RhCu$_{5}$ (space group P4/mmm, No. 123) by TM (remark: doubtful: it includes the strain energy of another functional's geometry) => E$_{f}$ 0.04 eV atom⁻¹
AlInGa₂PSb₃ (space group P1, no. 1), P1-ordered, unlike-pair fraction 50% by r²SCAN => mean atomic volume 28.2 A^3/atom
GaB$_{2}$As$_{3}$ (space group P6$_{3}$mc, No. 186) by GGA-PBEsol => mean atomic volume 16.4 A^3/atom
Ti$_{2}$Co$_{4}$GaAl (space group P4/mmm, No. 123) by r²SCAN => mean density of states in a window of roughly ±0.2 eV centred on E$_{F}$ 0.289 states/eV per atom, electron spin polarization in an energy window around E$_{F}$ 94.51 %, maximum local spin moment 0.870 Bohr magnetons
D03 triiron silicide, ↑↓↑↓ spin stacking of (110) planes by GGA-PBEsol => mean atomic volume 10.6 A^3/atom [observed: Fe3Si (Fm-3m): volume = 11.34 Å³/atom (diffraction)]
InAl$_{3}$P$_{4}$ (space group I4/mmm, No. 139) by GFN1-xTB (tight binding) => mean atomic volume 18.2 A^3/atom
As$_{2}$SSe$_{2}$ (space group R-3m, No. 166), uniaxial strain ∥ [11-20]: +1.2% by PET-OMat-S+D3(BJ) (machine-learned potential) => energy relative to the unstrained structure 0.783 meV per atom, uniaxial stress (+ tensile, − compressive) 0.972 GPa
zinc-blende mercury(II) sulfide by GGA-PBEsol => E$_{f}$ -0.32 eV atom⁻¹ [observed: formation enthalpy = -53.6 kJ/mol (black, cubic)]
Ruddlesden-Popper distrontium stannate (space group I4/mmm, No. 139) by vdW-DF-cx => direction-averaged hole mass m$_{h}$ (harmonic mean) 1.348 mₑ
Sc$_{3}$GaAl$_{2}$N$_{6}$ (space group Cm, No. 8), uniaxial strain ∥ [001]: +0.8% by PET-MAD-S 1.6+D3(BJ) (machine-learned potential) => energy relative to the unstrained structure 0.608 meV per atom, uniaxial stress (+ tensile, − compressive) 2.070 GPa
SrAsH (space group R3m, No. 160), +1.5% biaxial strain parallel to (0001), zero out-of-plane strain by GGA-PBEsol => direction-averaged hole mass m$_{h}$ (harmonic mean) 0.229 mₑ, median optical transition energy 3.622 eV, energy relative to the unstrained structure 2.567 meV per atom, average in-plane stress (σ$_{xx}$ + σ$_{yy}$)/2 (tensile > 0) 1.304 GPa
Sc$_{5}$Sb$_{4}$Se (space group I4/m, No. 87), constrained to the Sc$_{5}$Sb$_{4}$Te lattice by HSE06 => mean density of states in a window of roughly ±0.2 eV centred on E$_{F}$ 0.217 states/eV per atom